Computed values

[DFT (r2SCAN)] (101)-oriented titanium diphosphide surface [Pnma, #62]: E_surf = 1.17 J/m²
[DFT (r2SCAN)] Sr2CN2Br2 [C2/m, #12]: G-modulus = 17 GPa, Young's modulus = 44 GPa
[DFT (r2SCAN)] L12 trititanium aluminide: calculated band-gap energy = 0.00 eV; vs lab value: Ti3Al (P63/mmc): band gap = 0 eV (metallic, no gap)
[hybrid DFT (HSE06)] cubic barium zirconium oxide: heat of formation = -3.42 eV atom⁻¹; vs lab value: formation enthalpy = -1779.5 kJ/mol, or -3.6886 eV/atom (298 K)
[DFT (r2SCAN)] Cu12Ni5Ca2 [R-3m, #166]: maximum on-site magnetic moment = 0.34 Bohr magnetons, μ_0M_s = 0.04 T, abs((N_↑ − N_↓)/(N_↑ + N_↓)) at E_F = 3 %, energy of the lowest non-ferromagnetic order relative to the ferromagnetic state = 5 meV per magnetic atom
[DFT (r2SCAN)] Ba3Bi2TeO9 [P-3c1], (11-20) surface: E_surf = 0.75 J/m²
[HSEsol] zinc-blende cadmium monosulfide: volume = 24.6 Å³/atom; vs lab value: volume = 24.81 Å³/atom (diffraction)
[r2SCAN+rVV10] (102)-oriented ZnCuTe2 surface [I-42d, #122]: E_surf = 0.53 J/m²
[r2SCAN+rVV10] ScTeS [Cmcm, #63]: bulk modulus = 53 GPa
[hybrid DFT (HSE06)] VMg5O6 [C2/m, #12]: volume = 9.4 Å³/atom
[r2SCANh] SrFe12O19 [P63/mmc] (remark: the magnetic order is undecided): maximum on-site magnetic moment = 3.95 Bohr magnetons, μ_0M_s = 0.68 T, energy of the lowest non-ferromagnetic order relative to the ferromagnetic state = -258 meV per magnetic atom; vs lab value: saturation magnetisation = 0.48 T (298 K)
[DFT (r2SCAN)] (116)-oriented chalcopyrite cadmium germanium diarsenide surface: E_surf = 0.62 J/m²
[the RPA on the spins' coupling (on r2SCAN+U's orbitals)] MnCu2I4 [I-42m, #121] (remark: too small to rank the orders): RPA ferromagnetic stabilization energy = 0.0 meV per magnetic atom
[DFT (r2SCAN)] vanadium dihydride [I4/mmm, #139]: bulk modulus = 124 GPa
[PBEsol+DMFT at 600 K with a fixed double counting] Ni5Fe [C2/m, #12]: relative DMFT spectral weight of the magnetic ions at the poorer gap edge (taken as 0 for no gap or a gap set by a wide band) = 0.00 %, site-averaged persistent magnetic moment μ_Fe in DMFT = 2.47 Bohr magnetons
[DFT (r2SCAN)] NiCaC2 [Amm2, #38]: volume = 12.4 Å³/atom